First-principles data

orthorhombic InGaAlP₃ (#21) | MACE-MPA-0+D3(BJ) (machine-learned potential) | atomic volume: 22.0 A^3/atom
tetragonal VHfZrNbO₈ (#82), at a pressure of 1.5 GPa | DFT-PBEsol | net magnetic moment μ: 0.17 μB/atom
rhombohedral Cd₂In₃GaO₈ (#166), (0001)-plane biaxial strain: +0.8% | MACE-MPA-0 (machine-learned potential) | atomic volume: 13.9 A^3/atom
Bi2Sc2SeTe5, sheet | HSE03 (remark: doubtful) | electron affinity: 3.43 eV
4H-SiC, starting from P63mc structure 1 | DFT-PBEsol | enthalpy of formation: -0.26 eV per atom; vs measured: formation enthalpy = -66.6 kJ/mol (4H)
orthorhombic InAl₂As₂Sb (#44) | DFT-r2SCAN | d_max from In to its first coordination shell: 2.768 angstrom
rhombohedral Sn₃Si (#160) | DFT-r2SCAN | atomic volume: 31.2 A^3/atom
monoclinic Mg₄SSeTe₂ (#6), at a pressure of 0.5 GPa | PET-OMAD-S (machine-learned potential) | atomic volume: 28.2 A^3/atom
cuprite (Cu₂O) | DFT-r2SCAN | theoretical band gap Eg: 0.82 eV; vs measured: band gap = 2.0 eV (0 K)
hexagonal Mn₃Ni₃AsP₂ (#174), (0001)-plane biaxial strain: -1.2% | DFT-PBEsol | strain perpendicular to the (0001) plane: 1.311 %
InGaSSe (P3m1) | PBE+D4 | theoretical band gap Eg: 0.49 eV
trigonal Nb₄CN₃ (#164), (112̄0)-plane biaxial strain: -1.6% | DFT-PBEsol | lattice parameter a: 2.956 angstrom | lattice constant c: 10.77 angstrom | volumetric mass density: 8.564 g/cc | mean nearest-neighbor separation: 2.155 angstrom | shortest Nb–neighbor distance in the first coordination shell: 2.152 angstrom | d_max from Nb to its first coordination shell: 2.221 angstrom
HfCrW (Imma) | SevenNet-0 (machine-learned potential) (remark: without LO-TO splitting) | highest-frequency Γ mode without LO–TO splitting: 201 cm-1
orthorhombic MnFe₂Co₂Ni₇ (#47), (001)-plane biaxial strain: -1% | PET-OMat-S (machine-learned potential) | atomic volume: 11.0 A^3/atom
rhombohedral Co₄AlGe₃ (#146) | optB88-vdW | electronic DOS in a window of about ±0.2 eV centered on the Fermi energy: 0.697 states/eV per atom | DOS spin polarization near EF: -51.30 % | largest on-site spin moment: 0.305 Bohr magnetons
tetragonal ZrTiO₄ (#115) | DFT-PBEsol (remark: doubtful) | me*: 1.05 m_e
orthorhombic Sn₂SiGe₃ (#44) | GFN1-xTB (tight binding) | atomic volume: 26.3 A^3/atom
trigonal AsAlN₂ (#156) | DFT-PBEsol | atomic volume: 13.7 A^3/atom
hexagonal AlBN₂ (#187) | r2SCAN+rVV10 (remark: doubtful: two programs disagree under rev-vdW-DF2) | atomic volume: 12.2 A^3/atom
orthorhombic MgPbS₂ (#59), [100] axis strained uniaxially by +2% | GW (G0W0 from PBE) | theoretical smallest valence-to-conduction band gap at the same k-point: 2.170 eV
monoclinic TiNb₂N₃ (#12), C2/m ordering | DFT-PBE | lattice parameter a: 5.344 angstrom | cell length b: 9.242 angstrom | lattice constant c: 5.351 angstrom | volumetric mass density: 7.336 g/cc | mean nearest-neighbor separation: 2.144 angstrom | ∠(a, c) of the conventional cell: 109.2 deg
rhombohedral YTlO₃ (#155) | r2SCAN+D3(BJ) | compression modulus: 143 GPa
trigonal Ga₂CS (#156), (101̄0)-plane biaxial strain: +2.4% | DFT-PBEsol | lattice constant c: 6.282 angstrom | volumetric mass density: 4.518 g/cc | strain perpendicular to the (101̄0) plane: -1.077 %
delafossite CuAlO₂ (#166) | DFT-PBE | compression modulus: 163 GPa; vs measured: bulk modulus = 200 GPa (high-pressure X-ray diffraction)
alpha-CoSO₄ | RPBE | net magnetic moment μ: 0.50 μB/atom
Sn₃ZnO₄, two-dimensional crystal, +4.5% equibiaxial in-plane strain | r2SCAN+rVV10 (remark: doubtful) | ionisation energy: 5.43 eV
CdZnCl4, sheet, +0.5% biaxial strain in its plane | DFT-HSE06 | theoretical band gap Eg: 5.47 eV
orthorhombic TiSO₅ (#62), at a pressure of 1.5 GPa | DFT-PBEsol | atomic volume: 13.5 A^3/atom; vs measured: TiSO5 (Pnma) at ambient pressure: volume = 12.95 Å³/atom (298 K, diffraction)
InGaTe2 (P4/mmm) | PET-OMAD-S (machine-learned potential) | Voigt–Reuss–Hill shear modulus: 18.86 GPa | Young's modulus (Voigt–Reuss–Hill average): 50.23 GPa | elastic constant C11: 74.12 GPa | elastic constant C12: 39.81 GPa | elastic constant C13: 34.50 GPa | elastic constant C33: 81.16 GPa
cubic RbF (#225), lattice fixed to that of CsF | DFT-PBE (remark: without LO-TO splitting) | highest-frequency Γ mode without LO–TO splitting: 59 cm-1; vs measured: unstrained RbF (NaCl structure, Fm-3m): zone-centre TO phonon = 163 cm⁻¹ (80 K, inelastic neutron scattering)
trigonal SnSi₄C₅ (#156) | DFT-HSE06 | theoretical band gap Eg: 1.56 eV
tetragonal BaMn₂Bi₂ (#139), (100)-plane biaxial strain: +1.2% | SevenNet-l3i5 (machine-learned potential) | E_strain: 1.122 meV/atom | average in-plane stress (σxx + σyy)/2 (tensile > 0): 0.520 GPa